Simulation summary

According to PBE0, Br6 Cs2 Li1 Sb1 (space group Fm-3m) has a calculated lowest direct bandgap of 4.140 eV.
At the rVV10 level, Sn3MgO4 (space group Amm2) (+3% shear strain between [010] and [100]) (remark: without LO-TO splitting) shows a highest phonon wavenumber at q = 0 (without LO–TO splitting) of 549 cm⁻¹.
At the GGA-PBEsol level, Ga2 Ge1 S1 (space group I-42d) shows a Hill-averaged shear modulus GH of 34.63 GPa, an isotropic Young's modulus in the Voigt–Reuss–Hill (VRH) scheme of 87.58 GPa, a C11 of 91.13 GPa, a C12 of 50.05 GPa, a C13 of 45.02 GPa and a C33 of 95.79 GPa.
At the rSCAN level, ordered Sn0.375Ge0.625 (space group P-4m2) (+1.5% biaxial strain parallel to (110)) shows a calculated E_gap of 0.0 eV.
According to GGA-PBEsol, Ag3 Cu1 (space group I4/mmm) (same cell size and shape as Pd3Cu) has an electronic DOS in a window of about ±0.2 eV centered on the Fermi energy of 0.256 states/eV per atom, an average Fermi velocity of 12.92 10⁵ m/s, a Drude ħω_p (rms average over x, y and z) of 9.277 eV, an ab-plane unscreened plasma frequency of 9.149 eV, an ωp ∥ c of 9.526 eV and a directionally averaged resistivity–mean free path product of 7.763 10⁻¹⁶ Ω m².
According to GGA-PBEsol, As2 Cu2 Hf1 (space group P-3m1) has a C33 of 187.3 GPa, a C44 of 33.44 GPa, a ν_VRH of 0.346, a speed of sound (longitudinal, polycrystalline) of 4.505 km/s, a transverse wave speed cT in a polycrystalline solid of 2.186 km/s and a Debye temperature (elastic) of 286.9 K.
According to GGA-PBEsol, As2 Eu1 Mg2 (space group P-3m1) ((0001)-plane biaxial strain: -1.5%, cell clamped out of plane) has an electronic DOS in a window of about ±0.2 eV centered on the Fermi energy of 1.018 states/eV per atom, a spin polarization P close to the Fermi level of 98.34 %, a largest single-site spin moment (m_max) of 6.803 μ_B, a strain energy Es of 4.753 meV atom⁻¹ and a mean in-plane stress σ∥ (positive = tensile) of -2.237 GPa.
At the GLLB-SC level, monoclinic Cu2GeS3 (space group Cc) shows a calculated lowest direct bandgap of 0.971 eV. When it is measured, the band gap is 1.59 eV (exciton photoluminescence).
According to vdW-DF-cx, Br2 I2 O1 W1 (space group C2/m) has an electronic DOS in a window of about ±0.2 eV centered on the Fermi energy of 0.124 states/eV per atom, a Hill-averaged shear modulus GH of 18.83 GPa, an isotropic Young's modulus in the Voigt–Reuss–Hill (VRH) scheme of 46.12 GPa and a ν_VRH of 0.225.
According to GGA-PBEsol, LuHfZr2 (space group Cmmm) (on the lattice of ScHfZr2) has a total EPC strength λ of 1.192 and an electron MFP at room temperature of 2.068 nm.
According to HSE, MnTiF6 (space group R-3) has a largest single-site spin moment (m_max) of 4.475 μ_B.
According to r²SCAN, Sb2Te2Se (space group P21/m) has a mean atomic volume of 32 Å^3/atom. Measurements on Sb2Te2Se (R-3m) find a volume of 30.32 Å³/atom (302 K, diffraction).
According to r2SCANh, Ag2HgGeS2Te2 (space group C2) (-1.5% uniaxial strain along [010]) has a calculated lowest direct bandgap of 0.743 eV.
At the HSE level, Ag2 Br2 Hg1 I2 (space group P1) shows a mean atomic volume of 37 Å^3/atom.
According to r2SCAN+SOC, ScHfV2P2 (space group I4mm) has a mean atomic volume of 15 Å^3/atom.
At the HISS level, ordered GeS0.5Te1.5 (space group Cm) ((001)-plane biaxial strain: +1.6%, cell clamped out of plane) (remark: doubtful: a control may not isolate what it is meant to, or may not be quite as described) shows a calculated E_gap of 1.0 eV.